Computed values

Calculations on marcasite-type FeSe2 in Pnnm with r2SCAN+D3 yield a bulk modulus K of 130 GPa. In the lab, it shows a bulk modulus of 114.1 GPa (marcasite type (ferroselite), single crystal, 298 K, third-order Birch-Murnaghan fit, pressure derivative fixed at 4.6, X-ray diffraction under pressure).
With rVV10, we obtain for ThSi2-type BaGe2 in I41/amd a heat of formation of -0.54 eV/atom.
Calculations on shandite Co3Sn2S2 with revPBE+D3 yield a magnetic moment of 0.14 μ_B/atom. In experiments on it, the saturation moment per atom is 0.1286 μB (single crystal, 2 K, SQUID magnetometry).
Calculations on LaRu4P12 in Im-3 with revTPSS yield a heat of formation of -0.69 eV/atom.
Calculations on Pb4FeSb6S14 in P21/c with MS2 yield an a-axis lattice constant of 3.888 Å, a lattice parameter b of 19.301 Å, a unit-cell parameter c of 15.667 Å and a crystallographic angle β of 90.58 °.
With AM05, we obtain for hcp hafnium a V/N of 21.6 Å^3/atom. Experiment gives it a volume of 22.38 Å³/atom (diffraction).
With AM05, we obtain for zircon-type terbium phosphate a C33 of 366 GPa, a C44 of 70.1 GPa and a C66 of 17.0 GPa.
With r2SCAN+rVV10, we obtain for Bi2I4O13 in P212121, #19 an energy required to separate the solid into free neutral atoms of 3.20 eV/atom.
Calculations on cuprostibite (dicopper antimonide) with rev-vdW-DF2 yield an a-axis lattice constant of 4.009 Å and a unit-cell parameter c of 6.134 Å. Experiment gives it a = 3.99, c = 6.09 Å (Cu2Sb type).
Calculations on o-terbium manganite with RPBE (remark: 4f moments left out) yield a m_spin(Mn) of 3.08 μB. In the lab, it shows an ordered moment of 3.95 μB (for Mn, the largest moment in an elliptical cycloid, at 12 K, by neutron diffraction, on a powder).
Calculations on manganese metasilicate clinopyroxene with HSEsol yield a heat of formation of -2.62 eV/atom. Experimentally, MnSiO3 (P-1) has a formation enthalpy of -1320.9 kJ/mol (298 K).
With PBEsol, we obtain for langasite-type STGS a calculated VBM–CBM gap of 4.00 eV.